Computed values

Fr4ZnP2 (R-3m), neutral Fr vacancy (6-fold site), 28-atom cell
functional: DFT-PBEsol
calculated maximum gap around the Fermi energy: 0.487 eV
calculated electronic gap between occupied and empty levels: 0.000 eV

chalcopyrite CuInSe₂, Fe_Cu, 25% Fe
functional: sX-LDA
remark: doubtful: the moment doesn't fit the electron count, so bands are partly filled on this k-mesh
calculated maximum gap around the Fermi energy: 0.792 eV
calculated electronic gap between occupied and empty levels: 0.000 eV
net μ_spin per cell: 3.75 μ_B
maximum local spin moment: 3.802 μ_B
experimental value: undoped CuInSe2 (chalcopyrite, I-42d): band gap 1.02 eV

21R-SiC, Bi_Si (site 2 of 7), 4.76% Bi
functional: rev-vdW-DF2
remark: doubtful
calculated maximum gap around the Fermi energy: 1.497 eV
experimental value: undoped SiC (21R, R3m): band gap 2.86 eV (4.2 K, indirect, exciton gap (exciton binding energy not added))

ordered Hg₀.₅Zn₀.₅S (Pmc2₁)
functional: N12
calculated maximum gap around the Fermi energy: 0.940 eV
calculated electronic gap between occupied and empty levels: 0.940 eV

TlIn4I5 (R-3m), neutral In-on-I antisite (site 1 of 3), 30-atom cell
functional: MS0
calculated maximum gap around the Fermi energy: 0.697 eV
calculated electronic gap between occupied and empty levels: 0.000 eV

TiSiC2 (P-4m2), P substituting for C, 6.25% P
functional: r2SCAN+D3(BJ)
calculated maximum gap around the Fermi energy: 0.702 eV
calculated electronic gap between occupied and empty levels: 0.000 eV

Sb₂SnSe₅ (P1)
functional: HSE06+D3(BJ)
calculated maximum gap around the Fermi energy: 2.095 eV
calculated electronic gap between occupied and empty levels: 2.095 eV

ilmenite LiNbO₃, Sb_Nb, 1 in 8
functional: hybrid DFT (HSE06)
calculated maximum gap around the Fermi energy: 5.267 eV
calculated electronic gap between occupied and empty levels: 5.267 eV
experimental value: undoped LiNbO3 (R3c): optical gap 3.91 eV (UV absorption edge at an absorption coefficient of 20 cm-1)

MgCrO₄ (C2/m)
functional: PBE0
calculated maximum gap around the Fermi energy: 4.662 eV
calculated electronic gap between occupied and empty levels: 4.662 eV

Rb₂ThAg₂Se₄ (C2/m), Se_Ag⁰, 27-atom cell
functional: HLE16
calculated maximum gap around the Fermi energy: 1.234 eV
calculated electronic gap between occupied and empty levels: 0.000 eV

ReCl2Br2 (Immm), neutral Br interstitial, 30-atom cell
functional: rVV10
calculated maximum gap around the Fermi energy: 0.329 eV
calculated electronic gap between occupied and empty levels: 0.329 eV

Sb₂S₂Se (R3̄m), P_Se, 1 in 7
functional: DFT (r2SCAN)
calculated maximum gap around the Fermi energy: 0.670 eV
calculated electronic gap between occupied and empty levels: 0.000 eV
experimental value: Sb2S2Se (alloy, Pnma): band gap 1.42 eV (film, optical transmission)